Computed values

Q: What does DFT-PBE give for the (11-20) surface of FePd [R-3m] (8.2 Å film)?
A: The work function is 4.44 eV.

Task: estimate the DFT-PBE result for LuIn$_{3}$(111) [#221] (film thickness 5.2 Å).
Answer: work function 3.60 eV

Task: estimate the DFT-PBE result for the neutral sulfur vacancy (VS) (next to 1 Nb and 2 W) in a sheet of NbWS$_{4}$ (simulation box of 36 atoms).
Answer: work function 5.74 eV

Q: What does DFT-PBE give for HfTa$_{2}$O$_{6}$(10$\bar{1}$0) [#164] (film thickness 9.4 Å)?
A: The work function is 4.12 eV.

Q: What does DFT (LDA) give for orthorhombic FeB$_{4}$(001) (film thickness 7.5 Å) (remark: doubtful)?
A: The work function is 5.63 eV.

Task: estimate the DFT-PBE result for Zr$_{3}$TiN$_{2}$(010) [#38] (film thickness 7.7 Å).
Answer: work function 3.35 eV

Q: What does DFT-PBE give for TaNbC$_{2}$(100) [#12] (film thickness 6.3 Å)?
A: The work function is 4.13 eV.

Task: estimate the DFT-PBEsol result for antimony substituting for platinum (SbPt) in a sheet of PtSe$_{2}$ (substituted fraction x = 1/12) (remark: doubtful: a missing or small moment may come from starting with too little spin, or none).
Answer: work function 4.56 eV

Q: What does optB86b-vdW give for a 2D sheet of TiSnSSe$_{3}$ [#8] (2L)?
A: The work function is 5.88 eV.

Q: What does DFT-r2SCAN give for OsS$_{2}$(100) [#58] (film thickness 13.5 Å)?
A: The work function is 4.93 eV.

Task: estimate the WC result for the (001) surface of PdSe2 [Pa-3] (6.2 Å film).
Answer: work function 5.07 eV
As measured, PdSe2 (puckered pentagonal layered, Pbca) has a work function of 4.88 eV (film, 20 layers, Kelvin probe force microscopy).

Q: What does vdW-DF-C09 give for Pd(110) (film thickness 5.5 Å)?
A: The work function is 5.03 eV.
In experiments on it, the work function is 5.07 eV ((110) face, from a review of measurements).

Task: estimate the DFT (LDA) result for CoAl$_{2}$(001) [#10] (film thickness 6.3 Å).
Answer: work function 4.63 eV

Task: estimate the DFT-PBEsol result for Hf$_{2}$TaC$_{3}$(001) [#139] (film thickness 6.8 Å).
Answer: work function 3.44 eV

Q: What does DFT-PBE give for the (110) surface of B2 NiAl [Pm-3m] (4.0 Å film)?
A: The work function is 4.56 eV.
In the lab, it shows a work function of 4.81 eV (CsCl structure (B2), (110) face, photoemission low-energy cutoff).

Task: estimate the DFT (LDA) result for anti-CdI2-type Ti$_{2}$O(11$\bar{2}$0) (film thickness 7.4 Å).
Answer: work function 3.42 eV